DFT results

compound	symmetry	system	method	remark	result	lab value
TiCu intermetallic	P4/nmm, No. 129	-	PET-MAD-S 1.6 (machine-learned potential)	without LO-TO splitting	highest Γ-point phonon frequency 305 1/cm	-
rock-salt cupric oxide	-	-	GGA-PBE	-	elastic modulus C44 49.15 GPa; ν_H 0.409; polycrystalline P-wave velocity 5.701 km s⁻¹; v_t (polycrystal) 2.233 km s⁻¹; θ_D from the mean sound velocity 355.0 K	CuO (C2/c): Poisson's ratio = 0.31 (polycrystal, measured elastic data extrapolated to full density), Debye temperature = 390 K (calorimetric, low-temperature heat capacity)
CdAl₂Se₂Te₂	C2, No. 5	-	LAK	-	direction-averaged hole mass m_h (harmonic mean) 0.395 m_0	-
cesium manganese phosphide CsMn₂P₂	I4/mmm, No. 139	-	GGA-PBE	-	net magnetization 0.73 μB/atom	-
ScInBN₃	C2/m, No. 12	-	LDA	-	formation energy per atom -0.61 eV/atom	-
ordered PbHf₀.₅Zr₀.₅O₃	P4/mmm, No. 123	-	LAK	-	formation energy per atom -2.86 eV/atom	-
ruthenium platinum nickel silicide RuPt₂Ni₃Si₃	Amm2, No. 38	-	GGA-PBEsol	-	DOS near E_F (about ±0.2 eV) 0.457 states/eV per atom	-
thallium chloride	Fm3̄m, No. 225	-	GW (G0W0@PBE)	-	calculated electronic band gap 3.94 eV	TlCl (CsCl structure, Pm-3m): band gap = 3.25 eV (4.2 K, indirect, X6+ to R6-)
cadmium tin zinc oxide CdSn₃Zn₂O₆	P4mm, No. 99	-	PBE+D3(BJ)	doubtful: the gap is so narrow that the bands may be inverted	direction-averaged hole mass m_h (harmonic mean) 0.826 m_0	-
ordered WS₁.₅Te₀.₅	P3m1, No. 156	-	GGA-PBE	-	calculated direct gap E_g,dir 1.079 eV	-
cubic CsO₄Cl	F4̄3m, No. 216	+2.4% biaxial strain in the (001) plane, other dimensions held	PBE0@PBE	-	calculated direct gap E_g,dir 7.846 eV	-
PtSSe	-	2D form	rSCAN	doubtful	ionisation energy 6.71 eV	-
FeCo₉ intermetallic	P6̄m2, No. 187	-	MEAM (force field)	-	min. optical phonon freq. at Γ (imag. as negative) 45.01 1/cm	-
Fe₃Co₂Ni intermetallic	Cmmm, No. 65	-0.5% uniaxial strain along [010]	GGA-PBE	-	distance from cobalt to the furthest atom in its first coordination sphere 3.042 Å; average transverse strain 0.196 %	-
TiGeO₄	Cmmm, No. 65	-	PET-MAD-S 1.6 (machine-learned potential)	without LO-TO splitting	highest Γ-point phonon frequency 810 1/cm	-
In2Ga3Al3N8	Pm	-	PBE0@PBE	-	calculated electronic band gap 3.32 eV	-
silver aluminum telluride	R3̄m, No. 166	-	GGA-PBE	-	lattice parameter a 4.090 Å; cell length c 20.76 Å; crystallographic density D_x 6.461 g cm⁻³; avg. NN distance r_NN 2.889 Å	-
Fe3Cu3Sb2	P-4m2	-	GGA-PBE	-	DOS near E_F (about ±0.2 eV) 0.756 states/eV per atom; spin polarization ratio near the Fermi energy -50.73 %; maximum local spin moment 2.469 Bohr magnetons	-
CdMg₂Bi₂ intermetallic	P3̄m1, No. 164	-	PET-OMat-S (machine-learned potential)	-	G_Hill 5.15 GPa; Hill-averaged Young's modulus 14.77 GPa; elastic modulus C11 44.17 GPa; elastic modulus C12 41.82 GPa; elastic modulus C13 28.57 GPa; elastic modulus C33 54.06 GPa	-
W₆RhPt intermetallic	P4/mmm, No. 123	-2% biaxial strain in the (001) plane	MACE-MPA-0 (machine-learned potential)	-	average volume per atom 15.4 Å³ per atom	-
anatase titanium dioxide	-	-	GW (G0W0@PBEsol)	-	calculated electronic band gap 3.61 eV	band gap = 3.15 eV (anatase)
ordered GaSe₀.₈₇₅S₀.₁₂₅	Cm, No. 8	+2.25% shear strain between [100] and [010]	HSE06@PBE	-	calculated electronic band gap 1.56 eV	-
CsCl-type nickel monoaluminide	-	-	r²SCAN	-	compression modulus 177 GPa	bulk modulus = 166 GPa
potassium scandium molybdate	P3̄m1, No. 164	at 1.5 GPa	CHGNet 0.3.0 (machine-learned potential)	-	average volume per atom 17.6 Å³ per atom	-
RbTlBi2O4	C2	+1% uniaxial strain along [100]	GGA-PBE	doubtful: the k-points may have missed a band edge, or a crossing of bands	electron effective mass m* 0.69 m_0	-
NbCoPb intermetallic	F4̄3m, No. 216	+4.5% biaxial strain in the (110) plane	PET-OMAD-S (machine-learned potential)	without LO-TO splitting	highest Γ-point phonon frequency 229 1/cm	-
6H-germanium carbide	-	started as P63mc	PBE+D3(BJ)	-	relative energy E_rel (reference: P63/mmc structure) -511.6 meV/atom	-
Pb3Cd3STe5	Pmmm	-	r²SCAN	-	crystallographic density D_x 7.444 g cm⁻³; avg. NN distance r_NN 3.050 Å; lattice parameter a 4.424 Å; length of lattice vector b 6.158 Å; cell length c 13.34 Å; ⟨d_NN⟩ (Cd site, 6-fold coordination) 3.121 Å	-
MnFe intermetallic	P4/mmm, No. 123	-3% biaxial strain in the (100) plane	MEAM (force field)	-	total energy per atom referenced to zero strain 16.37 meV/atom; average in-plane normal stress (+ tensile, − compressive) -7.305 GPa	-
NbP	I41md	-1.5% uniaxial strain along [001]	GGA-PBE	-	lattice parameter a 3.356 Å; cell length c 11.27 Å; crystallographic density D_x 6.481 g cm⁻³; avg. NN distance r_NN 2.533 Å; minimum first-shell distance around Nb 2.533 Å; distance from niobium to the furthest atom in its first coordination sphere 2.546 Å	unstrained NbP (NbAs type, I41md): a = 3.33, c = 11.38 Å; unstrained NbP (tetragonal, I41md): density = 6.5 g/cm³ (298 K)
LiGaGe-type lithium zinc antimonide	-	-	PET-OMAD-S (machine-learned potential)	-	average volume per atom 19.7 Å³ per atom	-
GeBi₂Sb₂S₇	P3̄m1, No. 164	-	rev-vdW-DF2	-	direction-averaged hole mass m_h (harmonic mean) 0.365 m_0	-